Benchmark for monoclinic tetrathiafulvalene (C6H4S4)

Volume: calculated: rVV10 13.58 Å³/atom; HSE06+D3(BJ) 13.43 Å³/atom; PET-MAD-S 1.6+D3(BJ) (machine-learned potential) 13.23 Å³/atom; r2SCAN+D4 13.71 Å³/atom; r2SCAN+rVV10 13.48 Å³/atom; PET-OMAD-S+D3(BJ) (machine-learned potential) 12.28 Å³/atom; r2SCAN+D3(BJ) 13.55 Å³/atom | experiment: 13.85 Å³/atom (98 K, diffraction); 14.38 Å³/atom (290 K, diffraction)
Formation energy: calculated: r2SCAN+rVV10 0.134 eV/atom; PET-MAD-S 1.6+D3(BJ) (machine-learned potential) 0.14 eV/atom; HSE06+D3(BJ) 0.139 eV/atom | experiment: 290.8 kJ/mol, or 0.2153 eV/atom (formation enthalpy, from the enthalpy of combustion)